DFT results

PBEsol run on geikielite (MgTiO3) finished: elastic stiffness coefficient c33 = 270.7 GPa, elastic stiffness coefficient c44 = 82.36 GPa, ν (Hill average) = 0.281, polycrystalline P-wave velocity = 8.687 km s⁻¹, v_t (polycrystal) = 4.795 km s⁻¹, Debye temperature from elastic constants = 733.5 K [measured: longitudinal speed of sound = 8.38 km/s (ilmenite structure, polycrystal), transverse speed of sound = 4.49 km/s (ilmenite structure, polycrystal), Debye temperature = 687 K (from elastic constants, from the density and sound velocities measured by Liebermann)]
PBEsol run on Mg3In (P63/mmc) finished: elastic stiffness coefficient c33 = 61.49 GPa, elastic stiffness coefficient c44 = 10.27 GPa, frequency of the highest optical mode at Γ in the computed cell = 245.3 1/cm, ν (Hill average) = 0.355, polycrystalline P-wave velocity = 4.149 km s⁻¹, v_t (polycrystal) = 1.969 km s⁻¹
PBEsol run on tetragonal LaNi2B2C (I4/mmm) finished: elastic stiffness coefficient c33 = 255.9 GPa, elastic stiffness coefficient c44 = 55.82 GPa, ν (Hill average) = 0.328, polycrystalline P-wave velocity = 6.250 km s⁻¹, v_t (polycrystal) = 3.165 km s⁻¹, Debye temperature from elastic constants = 469.6 K [measured: Debye temperature = 495 K (calorimetric, specific heat)]
PBEsol run on rhombohedral NaInSe2 (sodium indium selenide) (R-3m), at 2 GPa finished: elastic stiffness coefficient c33 = 70.81 GPa, elastic stiffness coefficient c44 = 28.84 GPa, ν (Hill average) = 0.263, polycrystalline P-wave velocity = 4.083 km s⁻¹, v_t (polycrystal) = 2.316 km s⁻¹, Debye temperature from elastic constants = 270.5 K
PBEsol run on GaInN2 (R3m) finished: elastic stiffness coefficient c33 = 318.3 GPa, elastic stiffness coefficient c44 = 59.16 GPa, ν (Hill average) = 0.304, theoretical Vickers hardness (H_v, empirical model) = 10.57 GPa, polycrystalline P-wave velocity = 6.138 km s⁻¹, v_t (polycrystal) = 3.256 km s⁻¹
PBEsol run on tetragonal W-Mo-Pt compound WMo5Pt2 (P-4m2) finished: elastic stiffness coefficient c33 = 547.7 GPa, elastic stiffness coefficient c44 = 61.37 GPa, ν (Hill average) = 0.349, polycrystalline P-wave velocity = 5.465 km s⁻¹, v_t (polycrystal) = 2.632 km s⁻¹, Debye temperature from elastic constants = 355.1 K
PBEsol run on tetragonal HfZrTi2N4 (hafnium zirconium titanium nitride) (P4mm) finished: elastic stiffness coefficient c33 = 565.0 GPa, elastic stiffness coefficient c44 = 136.0 GPa, ν (Hill average) = 0.242, polycrystalline P-wave velocity = 7.785 km s⁻¹, v_t (polycrystal) = 4.542 km s⁻¹, Debye temperature from elastic constants = 683.2 K
PBEsol run on rhombohedral AlBN2 (R3m), biaxial ε_∥ = +1.5%, (0001) plane finished: elastic stiffness coefficient c33 = 648.1 GPa, elastic stiffness coefficient c44 = 120.7 GPa, E(ε) − E(0) = 6.492 meV/atom, average in-plane stress (tensile positive) = 8.383 GPa, ν (Hill average) = 0.262, polycrystalline P-wave velocity = 11.17 km s⁻¹
PBEsol run on ScInAlN3 (P3m1) finished: elastic stiffness coefficient c33 = 439.0 GPa, elastic stiffness coefficient c44 = 111.9 GPa, ν (Hill average) = 0.251, polycrystalline P-wave velocity = 8.033 km s⁻¹, v_t (polycrystal) = 4.634 km s⁻¹, Debye temperature from elastic constants = 695.8 K
PBEsol run on scheelite ZrGeO4 finished: elastic stiffness coefficient c33 = 323.8 GPa, elastic stiffness coefficient c44 = 75.15 GPa, ν (Hill average) = 0.319, polycrystalline P-wave velocity = 7.561 km s⁻¹, v_t (polycrystal) = 3.899 km s⁻¹, Debye temperature from elastic constants = 595.3 K
LDA run on tetragonal Pb2ZnSe2Te (I4/mmm) finished: elastic stiffness coefficient c33 = 131.8 GPa, elastic stiffness coefficient c44 = 8.10 GPa, ν (Hill average) = 0.325
PBEsol run on tetragonal Hf2TiZrN4 (hafnium titanium zirconium nitride) (I-4m2) finished: elastic stiffness coefficient c33 = 600.5 GPa, elastic stiffness coefficient c44 = 132.4 GPa, ν (Hill average) = 0.246, polycrystalline P-wave velocity = 6.988 km s⁻¹, v_t (polycrystal) = 4.057 km s⁻¹, Debye temperature from elastic constants = 601.5 K